Simulation summary

When C18H10S4 (P-1) (at 2 GPa) is calculated with DD-RSH-CAM, the computed energy gap is 1.55 eV.
We ran rev-vdW-DF2 on WTe2 (P-6m2) (under biaxial strain of -1.5% in the (0001) plane) and found that its computed E_g^dir is 1.210 eV.
When NiGaSi2O6 (R3) (ordered R3 structure with 46% unlike-atom pairs) is calculated with DFT-r2SCAN, the mean atomic volume is 9.3 Å³/atom.
We ran DFT-PBEsol on Ta6O (C2/m) (at 9 GPa) and found that its mean atomic volume is 15.5 Å³/atom.
We ran DFT-PBEsol on Rb4HClBr2 (P2/m) and found that its ε(0) is 6.8.
When PbGe3 (P-4m2) is calculated with PET-OMat-S (machine-learned potential), the lowest ω_opt(Γ) (< 0 if imaginary) is 42.61 cm-1.
When Pd2CuSn (Fm-3m) (at 4 GPa) is calculated with DFT-HSE06, the computed energy gap is 0.00 eV.
We ran rev-vdW-DF2 on TaTiPtSe6 (Cm) (at 2 GPa) (remark: doubtful: this method may have relaxed the cell to another structure than the given one) and found that its density of states within about 0.2 eV of the Fermi energy is 0.525 states/eV per atom.
When C8H10ClN3O (P-1) (at 0.5 GPa) is calculated with r²SCAN+D3(BJ), the mean atomic volume is 9.6 Å³/atom. When C8H10ClN3O (P-1) at ambient pressure is measured, the volume is 10.06 Å³/atom (150 K, diffraction).
When W2Fe3Si (P63/mmc) (120° magnetic order) is calculated with DFT-PBEsol, the highest spin moment of any atom is 0.857 Bohr magnetons, the total energy with respect to the ferromagnetically initialised state is 81.62 meV per Fe atom and the density of states within about 0.4 eV of the Fermi energy is 1.430 states/eV per atom.
We ran DFT-PBEsol on YSc2P3 (I4/mmm) and found that its elastic stiffness c33 is 233.3 GPa, its elastic stiffness c44 is 46.54 GPa, its polycrystalline Poisson's ratio ν (Hill average) is 0.234, its polycrystalline longitudinal sound velocity is 6.875 km/s, its transverse wave speed c_T in a polycrystalline solid is 4.050 km/s and its Debye temperature (elastic) is 496.5 K.
We ran DFT-PBEsol on CaLa2RhO6 (R-3) (under biaxial strain of -2.25% in the (0001) plane) (remark: doubtful: the average over energy may be far from the value at the Fermi level itself, and can even change the other way) and found that its density of states within about 0.2 eV of the Fermi energy is 0.532 states/eV per atom.
We ran SOGGA on Sr4In2C (I41/amd) (remark: doubtful: it includes the strain energy of another functional's geometry) and found that its heat of formation is 0.00 eV atom⁻¹.
When Ga5AlN3P3 (P3m1) (cell parameters taken from Ga5AlN3As3) is calculated with DFT-HSE06, the density of states within about 0.4 eV of the Fermi energy is 0.038 states/eV per atom.
When RbIrAsO6 (P312) is calculated with MACE-MPA-0 (machine-learned potential), the shear modulus (VRH average) is 14.77 GPa, the E_VRH is 39.84 GPa, the elastic stiffness c11 is 116.8 GPa, the elastic stiffness c12 is 73.19 GPa, the elastic stiffness c13 is 19.19 GPa and the elastic stiffness c33 is 35.87 GPa.
We ran DFT-PBEsol on CoAu7 (Fm-3m) (remark: not the ground state; doubtful) and found that its density of states within about 0.2 eV of the Fermi energy is 0.822 states/eV per atom.
When C14H20CuF12N2O2 (P2/c) is calculated with TASK, the highest spin moment of any atom is 0.586 Bohr magnetons.
We ran DFT-r2SCAN on Ag6BiSbTe4Se4 (P1) and found that its heat of formation is -0.09 eV atom⁻¹.
We ran DFT-HSE06 on Y2Ni4In3 (P-3m1) and found that its computed energy gap is 0.00 eV.
When MnFe (Pm-3m) is calculated with DFT-PBEsol, the magnetic moment is 1.53 μ_B/atom.
When Mg3S2Te (P63mc) is calculated with DFT-PBEsol, the heat of formation is -1.17 eV atom⁻¹.
We ran DFT-PBEsol on MnCo2Pb (Fm-3m) and found that its mean atomic volume is 13.6 Å³/atom.
When LiNbRhIn (F-43m) is calculated with DFT-PBEsol, the lowest ω_opt(Γ) (< 0 if imaginary) is 180.9 cm-1 and the Δn (n_e − n_o) is 0.000.
We ran DFT-PBEsol on Al2GeS (I-42d) (at 6 GPa) and found that its mean atomic volume is 20.3 Å³/atom.
We ran DFT-r2SCAN on Pd3Si4 (C2/m) and found that its density of states within about 0.2 eV of the Fermi energy is 0.306 states/eV per atom.
When CdSnAsP (C2) is calculated with DFT-PBEsol, the density of states within about 0.4 eV of the Fermi energy is 0.095 states/eV per atom.
When GeSSe (I212121) is calculated with PET-OMAD-S (machine-learned potential) (remark: without LO-TO splitting), the ω_max(Γ) is 373 cm-1.
When Pt3Cu2 (R-3m) is calculated with PET-OMAD-S (machine-learned potential), the B_0 is 219 GPa.
We ran AM05 on BaLa2Pt (R-3m) and found that its mean atomic volume is 39.2 Å³/atom.
When AgInS (Ima2) (cell parameters taken from AgAuS) is calculated with rev-vdW-DF2, the computed energy gap is 0.00 eV.
When AuPbSb (F-43m) (cell parameters taken from AuSnSb) is calculated with DFT-PBEsol, the density of states within about 0.2 eV of the Fermi energy is 0.298 states/eV per atom, the mean carrier speed at the Fermi energy is 7.410 10⁵ m/s, the shear modulus (VRH average) is 16.85 GPa, the E_VRH is 47.66 GPa, the elastic stiffness c11 is 137.1 GPa and the elastic stiffness c12 is 70.72 GPa.
When MnAu8Cu2 (C2/m) (under biaxial strain of -0.75% in the (100) plane) is calculated with DFT-r2SCAN, the magnetic moment is 0.40 μ_B/atom.